Simulation summary

## NaCeP2Se6 (space group P2_1/c)
r²SCAN+D4 results
formation energy per atom: -0.93 eV per atom

## Cs2W3O9(TeO3) (space group P63)
PBE+U results
formation energy per atom: -2.15 eV per atom

## cubic ZrW2O8 (space group P2_13)
HSE06+D3 results
remark: D3 may have made this false
formation energy per atom: -2.42 eV per atom

## Pb5S2I6 (space group C2/m)
rev-vdW-DF2 results
formation energy per atom: -0.62 eV per atom

## LiSn2As2 (space group R-3m)
LAK results
formation energy per atom: -0.19 eV per atom

## CuP2 (space group P2_1/c)
r²SCAN results
formation energy per atom: -0.17 eV per atom
experiment: formation enthalpy -0.418 eV/atom (298 K)

## B1 SrS
vdW-DF3-opt2 results
formation energy per atom: -2.30 eV per atom
experiment: formation enthalpy -108.1 kcal/mol (NaCl type)

## PbBi2S4 (space group Pnma)
r²SCANh results
remark: it relaxed far from the starting structure
formation energy per atom: -0.48 eV per atom

## orthorhombic AgNbO3 (space group Pbcm)
BEEF-vdW results
formation energy per atom: -1.88 eV per atom

## HoPt2 (space group Fd-3m)
optB88-vdW results
formation energy per atom: -1.14 eV per atom

## OsO2 (space group P4_2/mnm)
HSE results
formation energy per atom: -0.91 eV per atom
experiment: formation enthalpy -1.0176 eV/atom (298 K)

## rock-salt YN
PET-OMat (a learned potential that was trained on PBE), at its own relaxed structure and not DFT's results
formation energy per atom: -1.73 eV per atom
experiment: formation enthalpy -71 kcal/mol, or -1.54 eV/atom (298 K)

## B3 MgS
B3LYP results
formation energy per atom: -1.76 eV per atom
experiment: MgS (Fm-3m): formation enthalpy -346 kJ/mol (298.15 K)

## magnesite (MgCO3) (space group R-3c)
BLYP results
formation energy per atom: -2.09 eV per atom
experiment: formation enthalpy -1112.9 kJ/mol (298 K)

## Na2ZnSn2S6 (space group Fdd2)
BEEF-vdW results
formation energy per atom: -0.75 eV per atom

## wurtzite MgTe (space group P63mc)
LDA results
formation energy per atom: -0.84 eV per atom
experiment: formation enthalpy -208 kJ/mol (powder, tabulated experimental enthalpy)

## CuCrO2 (space group R-3m)
LDA results
formation energy per atom: -1.60 eV per atom
experiment: formation enthalpy -670.8 kJ/mol (delafossite 3R, powder, 298 K, third-law analysis of literature emf data with measured heat capacity)

## La4Cu6MnS10 (space group P-1)
vdW-DF2 results
formation energy per atom: -1.31 eV per atom

## ZrCl4 (space group P2/c)
r²SCAN0 results
formation energy per atom: -2.15 eV per atom
experiment: formation enthalpy -980.5 kJ/mol, or -2.032 eV/atom (single crystal, 298 K)

## Ru3Sn7 (space group Im-3m)
r²SCAN results
formation energy per atom: -0.17 eV per atom

## B6P (space group R-3m)
GGA-PBE results
formation energy per atom: -0.30 eV per atom
experiment: formation enthalpy -129.7 kJ/mol, or -0.19204 eV/atom (298 K, from white phosphorus; uncertainty up to 25 kcal/mol; assumed Debye temperature used, vapour equilibrium)

## Bi2CdS4 (space group C2/m)
HSE results
formation energy per atom: -0.46 eV per atom

## Ba4Ru3O10 (space group Cmce)
RPBE results
formation energy per atom: -1.75 eV per atom

## double perovskite Cs2TlAgBr6
vdW-DF2 results
formation energy per atom: -1.11 eV per atom